r2SCAN gives SrRuO3 in Imma, orthorhombic a density of states within about 0.2 eV of the Fermi level of 0.245 states/eV per atom, a spin polarisation near the Fermi level of -98.94 % and a largest spin moment on one atom of 1.119 μB. In experiments on SrRuO3 (Pnma), the ordered moment is 1.4 μB (for Ru, neutron powder diffraction). PBEsol gives Mo2CoNiSi2 in R-3m, rhombohedral (-1.5% uniaxial strain along [11-20]) a lattice constant c of 18.84 Å, a density of 7.123 g/cm³, a mean distance to the nearest neighbour of 2.381 Å, a shortest distance from Ni to its first shell of neighbours of 2.375 Å, a longest distance from Ni to its first shell of neighbours of 2.417 Å and a mean transverse strain of 0.625 %. PBEsol gives WNbO4 in Cmmm (+4.5% biaxial strain in the (001) plane, other dimensions held) a mean distance to the nearest neighbour of 2.056 Å, a shortest distance from O to its first shell of neighbours of 2.029 Å and a longest distance from O to its first shell of neighbours of 2.146 Å. r²SCAN+rVV10 gives SiC in P-6m2, hexagonal (+1% uniaxial strain along [1-100]) a calculated band gap of 2.02 eV. As measured, unstrained SiC (4H, P63mc) has a band gap of 3.2 eV (298 K). r²SCAN+rVV10 gives TiV2NbO8 in Cmm2 (+4.5% shear strain between [001] and [100]) a largest spin moment on one atom of 1.506 μB. HSE06@PBE predicts that In2GaAlN4 in Cm, monoclinic has a calculated band gap of 1.80 eV. PBEsol gives BaVO2S in Pmm2, orthorhombic (spins ferromagnetic) a volume of 17.0 Å³/atom. PBE0@PBE gives InGaAl2N4 in P3m1, trigonal (+1% uniaxial strain along [0001]) a calculated smallest direct gap of 2.871 eV. LDA gives Cs-I a bulk modulus of 2 GPa. Measurements on it find a bulk modulus of 2 GPa (300 K). PBEsol predicts that Nb in Fm-3m, cubic has a density of 8.534 g/cm³, a mean distance to the nearest neighbour of 2.946 Å, a lattice constant a of 4.166 Å and a mean distance from the Nb site to its 12 nearest neighbours of 2.946 Å. Experiment gives Nb (cubic, Im-3m) a density of 8.57 g/cm³ (298 K). PW91 predicts that L12 VRh3 has a density of states within about 0.2 eV of the Fermi level of 0.639 states/eV per atom and a mean Fermi velocity of 4.644 10⁵ m/s. PBEsol gives Hg4Zn2Se3Te3 in Pm, monoclinic (+1% biaxial strain in the (100) plane) a volume of 29.6 Å³/atom. PBE+D3(BJ) gives Al2SeS in P-6m2, hexagonal a bulk modulus of 32 GPa. SevenNet-0 (machine-learned potential) predicts that YFe5 in P6/mmm (-1% biaxial strain in the (0001) plane) has a volume of 14.2 Å³/atom. In the lab, unstrained YFe5 (P6/mmm) shows a volume of 13.90 Å³/atom (diffraction). HSE06 gives BaPbZr2O6 in P4/mmm, tetragonal a calculated smallest direct gap of 4.760 eV. PBE0 predicts that In5SbAs4 in I-4m2, tetragonal has a calculated smallest direct gap of 0.496 eV.